{"compound": "ZnO", "space_group": "F-43m", "system": "+2.25% biaxial strain in the (001) plane", "method": "optB88-vdW", "mean atomic volume [Å³/atom]": 12.3, "measured": "unstrained ZnO (P63mc): volume 11.80 Å³/atom (diffraction)"}
{"compound": "cubic Mg2Si", "method": "PET-OMat-S (machine-learned potential)", "mean atomic volume [Å³/atom]": 21.5, "measured": "volume 21.22 Å³/atom (diffraction)"}
{"compound": "θ-TaN", "space_group": "P-6m2", "system": "at a pressure of 6 GPa", "method": "DFT-r2SCAN", "mean atomic volume [Å³/atom]": 10.6, "measured": "TaN (P-6m2) at ambient pressure: volume 10.78 Å³/atom (diffraction)"}
{"compound": "AgCuSn", "space_group": "R3m", "method": "PET-MAD-S 1.6 (machine-learned potential)", "mean atomic volume [Å³/atom]": 18.1}
{"compound": "IrSn2", "space_group": "Fm-3m", "method": "PW91", "mean atomic volume [Å³/atom]": 22.3, "measured": "volume 21.22 Å³/atom (diffraction)"}
{"compound": "NaCl-type SrSe", "method": "DFT-r2SCAN", "mean atomic volume [Å³/atom]": 30.9, "measured": "volume 30.23 Å³/atom (diffraction)"}
{"compound": "NiAg2Al", "space_group": "F-43m", "method": "DFT-r2SCAN", "mean atomic volume [Å³/atom]": 14.7}
{"compound": "rocksalt SrTe", "space_group": "Fm-3m", "system": "at a pressure of 2 GPa", "method": "MS2", "mean atomic volume [Å³/atom]": 35.6}
{"compound": "Ti2Cd", "space_group": "I4/mmm", "method": "PET-OMat-S (machine-learned potential)", "mean atomic volume [Å³/atom]": 18.5, "measured": "volume 18.36 Å³/atom (diffraction)"}
{"compound": "vacancy-ordered double perovskite Cs2SnCl6", "space_group": "Fm-3m", "method": "DFT-PBEsol", "mean atomic volume [Å³/atom]": 30.8, "measured": "volume 30.77 Å³/atom (diffraction)"}
{"compound": "CsAu", "space_group": "Pm-3m", "system": "uniaxially strained by -1.2% along [001]", "method": "DFT-PBEsol", "mean atomic volume [Å³/atom]": 36.1, "measured": "unstrained CsAu (Pm-3m): volume 38.71 Å³/atom (diffraction)"}
{"compound": "Ga3Ni2", "space_group": "P-3m1", "method": "PET-OMAD-S (machine-learned potential)", "mean atomic volume [Å³/atom]": 13.5, "measured": "volume 13.89 Å³/atom (diffraction)"}
{"compound": "H-phase Ti2AlC", "method": "CHGNet 0.3.0 (machine-learned potential)", "mean atomic volume [Å³/atom]": 13.9}
{"compound": "NaTiS2", "space_group": "R-3m", "method": "DFT-PBEsol", "mean atomic volume [Å³/atom]": 17.5, "measured": "volume 17.87 Å³/atom (diffraction)"}
{"compound": "W3Re2", "space_group": "R-3m", "method": "SevenNet-l3i5 (machine-learned potential)", "mean atomic volume [Å³/atom]": 15.7}
{"compound": "rhombohedral LaAlO3", "space_group": "R-3c", "system": "-0.5% biaxial strain in the (0001) plane", "method": "DFT-PBEsol", "mean atomic volume [Å³/atom]": 10.7, "measured": "unstrained LaAlO3 (R-3c): volume 10.85 Å³/atom (diffraction)"}